DFT results

r2SCAN+D4 run on ferruccite (sodium fluoborate) finished: volume = 11.5 Å³ per atom; vs experimental value: volume 12.11 Å³/atom (diffraction)
r2SCAN with its own U and V run on ZrSe3 (zirconium triselenide) (P2_1/m), cell and ions relaxed in r2SCAN+rVV10 finished: calculated band gap = 0.73 eV; vs experimental value: optical gap 1.25 eV (ZrSe3 type)
CAM-B3LYP run on Zn3P2S8 (P-4n2), single point on the r2SCAN geometry finished: calculated band gap = 6.46 eV; vs experimental value: band gap 3.12 eV (optical)
PBE0 run on B6O (R-3m) finished: calculated least direct gap = 3.55 eV